ThCr2Si2-type BaRh2As2, +2% uniaxial strain along [001], other dimensions held; r2SCAN; average DOS within approximately ±0.2 eV of the Fermi level 0.664 states/eV per atom; ΔE vs. the undeformed cell 2.420 meV per atom; uniaxial normal stress (compression negative) 1.994 GPa
Ni8Ga in I4/mmm; r2SCAN; ΔE_f -0.10 eV per atom
HfZr4N5 in I4/mmm, +1.2% biaxial strain in the (001) plane; EV93; calculated band gap 0.00 eV
SrMgAl3 in I-4m2; HSE06 (remark: without LO-TO splitting); top zone-centre optical mode 354 cm⁻¹
pyrite-type lead(IV) oxide, +1.5% uniaxial strain along [001]; LDA; volume 13.1 Å^3/atom [lab value: unstrained PbO2 (P42/mnm): volume 13.88 Å³/atom (diffraction)]
CoCu7 in P-6m2; EAM (force field); lowest zone-center optical phonon frequency (negative if imaginary) 97.60 cm⁻¹
HfZr2S2Te3Se in P1; HISS (remark: doubtful); calculated band gap 0.47 eV
Hf5Au3 in P4/mmm; MACE-MPA-0 (machine-learned potential); volume 20.2 Å^3/atom
CsTmO2 in R-3m; HSE06; calculated band gap 0.00 eV
Y2Ag2Cd3 in C2/m; LDA; average DOS within approximately ±0.2 eV of the Fermi level 0.662 states/eV per atom
Cd4Sn2STe5 in P3m1; HSE06; average DOS within approximately ±0.4 eV of the Fermi level 0.107 states/eV per atom
Co in R-3m; r2SCAN; magnetic moment 1.76 Bohr magnetons per atom [lab value: Co (phase not stated): saturation moment per atom 1.72 μB (saturation moment)]
Ru6CoCu in Pm-3; GAM; average DOS within approximately ±0.2 eV of the Fermi level 1.430 states/eV per atom; spin polarization around the Fermi energy 8.12 %; highest spin magnetic moment among all atomic sites 1.888 Bohr magnetons
MgCd4S4Te in R3m, -1.2% uniaxial strain along [0001]; MACE-MPA-0 (machine-learned potential); ΔE vs. the undeformed cell 0.638 meV per atom; uniaxial normal stress (compression negative) -0.611 GPa
Sc4SbTe4 in C2/m, +2% uniaxial strain along [001]; PBEsol; volume 26.8 Å^3/atom
AgCu4Mg3Zn in Fmm2; HISS; average DOS within approximately ±0.2 eV of the Fermi level 0.225 states/eV per atom
GaAlPAs in P3m1, -1.5% biaxial strain in the (0001) plane; PBEsol (remark: doubtful); static ε_r 12.3
KAuC2N2 in R-3m; PBEsol; lowest zone-center optical phonon frequency (negative if imaginary) 55.45 cm⁻¹; average high-frequency dielectric constant 2.635; polarization-averaged long-wavelength refractive index 1.623; birefringence (n_e − n_o) 0.253 [lab value: KAuC2N2 (R-3): refractive index 1.6943 (at 589 nm, greatest principal value)]
Nb8Mo in I4/mmm; PBEsol; lowest zone-center optical phonon frequency (negative if imaginary) 119.9 cm⁻¹
Cd3PbS2Te2 in R3m; MS0; calculated band gap 0.62 eV
TaTiW4 in C2/m, +1.6% uniaxial strain along [010]; r2SCAN; average DOS within approximately ±0.2 eV of the Fermi level 0.685 states/eV per atom; ΔE vs. the undeformed cell 3.822 meV per atom; uniaxial normal stress (compression negative) 4.580 GPa
ZrNb3CrN5 in Imm2; PBEsol; average DOS within approximately ±0.2 eV of the Fermi level 0.418 states/eV per atom; spin polarization around the Fermi energy -2.47 %; highest spin magnetic moment among all atomic sites 2.025 Bohr magnetons
C20H16Br2 in P-1, -1.6% biaxial strain in the (001) plane; HSE06+D3; calculated band gap 4.19 eV
HI3 in P2_1/m; HSE06+D3; calculated E_g (direct) 1.829 eV